When the point defect Sn_Hf in t-HfO2 ((001)-oriented, in-plane biaxial strain of +0.75%, 1 of 8 sites doped) is calculated with HSE06, the calculated largest energy gap near the Fermi level is 5.487 eV and the calculated E_gap (HOMO-LUMO) is 5.487 eV. Experimentally, undoped HfO2 (phase not stated) has a band gap of 5.68 eV (approximate value).

When a Mg2SrCO(11-20) slab (P3m1, No. 156) (7.5 Å thick film) is calculated with PBEsol, the calculated VBM–CBM gap is 0.0 eV.

When the (001) surface of α-cristobalite SiO2 (P41212) (10.6 Å film) is calculated with HSE06@PBE, the calculated minimum direct band gap is 5.499 eV. In experiments on bulk SiO2 (P42/mnm), the optical gap is 8.75 eV (single crystal, 290 K, optical absorption threshold).

When a MgTe(10-10) slab (P6422, No. 181) (6.5 Å thick film) is calculated with PBE, the valence band maximum below the vacuum level is 5.3 eV.

When InAlS3 (R32) is calculated with r²SCAN+D4 (remark: doubtful: it includes the strain energy of another functional's geometry), the formation energy is -1.0 eV per atom.

We ran LDA on the (11-20) surface of InGaAlAs3 (P3m1) (6.3 Å film) and found that its calculated VBM–CBM gap is 0.4 eV.

When InGaN2 (P3m1) is calculated with PBEsol, the unit-cell parameter a is 3.354 Å, the lattice parameter c is 5.500 Å, the mass per unit volume is 6.587 g/cc, the mean NN distance is 1.993 Å and the closest atom–atom distance is 1.922 Å.

When a neutral Au-on-In antisite (4-fold site) in RbAu4In6 (P-6m2) (33-atom cell) is calculated with r2SCAN, the average outward displacement of the defect's nearest neighbors is 0.063 Å and the displacement d_max of the most displaced host atom is 0.124 Å.

We ran revTPSS on the neutral point defect V_N (next to 6 Ti) in TiZrN2 (R-3m, No. 166) (32-atom cell, μ_i = μ_i(pure element)) (remark: doubtful: it includes the strain energy of another functional's geometry) and found that its defect formation enthalpy ΔH_f is 2.7 eV.

When a 2D sheet of SnSSe (Pm, No. 6) (2-layer slab) is calculated with HSE06@PBE, the calculated VBM–CBM gap is 1.5 eV. As measured, SnSSe (alloy, P-3m1) has a band gap of 1.59 eV (nanostructure, diffuse reflectance).

When AlGa2BAs4 (Pm, No. 6) is calculated with LDA, the harmonic mean of the directional hole effective masses is 0.156 mₑ.

We ran GFN1-xTB (tight binding) on the point defect Bi_Ge (site 3 of 3) in Ge3Si7 (P1, No. 1) (substitution level 1/9) (remark: doubtful: the k-points may have missed a band edge, or a crossing of bands) and found that its calculated largest energy gap near the Fermi level is 0.289 eV and its calculated E_gap (HOMO-LUMO) is 0.000 eV. Experimentally, Si0.70Ge0.30 (alloy, amorphous) has an optical gap of 1.5 eV (film, hydrogenated (a-Si1-xGex:H)).

When a NbAs2(100) slab (C2/m, No. 12) (8.1 Å thick film) is calculated with SevenNet-l3i5 (machine-learned potential), the surface energy is 1.2 J/m2.

We ran r2SCAN on wurtzite LiF and found that its unit-cell parameter a is 3.079 Å and its lattice parameter c is 4.765 Å.

When the neutral point defect B_i in tetragonal ZrH2 (24-atom supercell) is calculated with r2SCAN, the displacement d_max of the most displaced host atom is 0.111 Å.

When In substituting for Ge in Sn2GeSi (R3m) (25% In) is calculated with WC, the DOS within ~0.4 eV of E_F is 0.195 states/eV per atom.